MACE-MPA-0+D3(BJ) (machine-learned potential) run on RbLi2YCl6 [R-3, rhombohedral] finished: volume per atom = 28.5 Å³ per atom
WC run on cubic BP, -2% uniaxial strain along [110] finished: volume per atom = 11.4 Å³ per atom; vs experiment: unstrained BP (F-43m): volume = 11.68 Å³/atom (diffraction)